monoclinic ZnS₂C₂N₂ (C2/m)
functional: DFT-HSE06
calculated Eg: 4.55 eV

Ba2Ti3O8 (P4bm)
functional: DFT-HSE06
calculated min. direct gap: 5.57 eV
calculated band gap including spin-orbit coupling: 5.47 eV

Ca2LaN2 (R-3m)
functional: DFT-r2SCAN
atomic volume: 22.3 Å^3/atom

cubic TaInBa₂O₆ (Fm3̄m)
functional: r2SCAN0
remark: without LO-TO splitting
highest optical phonon frequency at Γ: 851 cm-1

hexagonal Nb₂SrBa₃O₉ (P6₃/m)
functional: DFT-r2SCAN
calculated density: 5.56 g/cm3
formation energy with respect to competing phases: -28 meV atom⁻¹
atomisation energy per atom: 6.27 eV per atom

orthorhombic ZrBa₃F₁₀(201) surface (Cmcm)
functional: DFT-r2SCAN
surface energy γ: 0.51 J/m²

monoclinic Pt₂Pd₅ (C2/m)
functional: DFT-PBEsol
calculated density: 14.93 g/cm3
formation energy with respect to competing phases: 8 meV atom⁻¹
N(EF): 2.08 per eV per atom

hexagonal CuSrAs (P6₃/mmc)
functional: DFT-HSE06
atomic volume: 22.6 Å^3/atom

trigonal Ca₂K₂Ge₂O₇ (P3̄1m)
functional: MPB, on r2SCAN with the gap of HSE06
minimum wavelength for anomalous GVD in a waveguide: 658 nm

orthorhombic GaV₃C (Cmcm)
functional: DFT-r2SCAN
electrical resistivity due to phonon scattering at 300 K in the direction of highest conductivity, calculated with r²SCAN: 59.23 uOhm cm
r2SCAN electrical resistivity anisotropy ratio (max/min): 2.04
r2SCAN electron-phonon resistivity at 77 K in the Ziman approximation: 8.25 uOhm cm
temperature coefficient of resistivity (TCR) due to electron-phonon scattering at 300 K, calculated with r2SCAN: 0.393 % per K
Drude momentum relaxation time at T = 300 K calculated with r²SCAN: 9.2 fs
plasma energy ħω_p (r2SCAN): 2.72 eV

α-V₂Zn₂O₇
functional: DFT-HSE06
κL along a at 300 K (HSE06, BTE): 2.82 W m-1 K-1
lattice thermal conductivity κb at 300 K from HSE06 BTE calculations: 2.41 W m-1 K-1
lattice thermal conductivity along the c axis at 300 K (BTE, HSE06): 3.16 W m-1 K-1
phonon mean free path at which the normalized cumulative κL reaches 0.5 (BTE with HSE06, T = 300 K): 28.2 nm
orientation-averaged phonon thermal conductivity at 300 K excluding phonon-isotope scattering (BTE with the HSE06 hybrid functional): 2.85 W m-1 K-1
4ph share of the total scattering rate of heat-carrying phonons at 300 K (HSE06 phonon BTE): 23.0 %

testibiopalladite (PdSbTe)
functional: DFT-PBEsol
atomic volume: 23.2 Å^3/atom
lab value: volume = 23.27 Å³/atom (diffraction)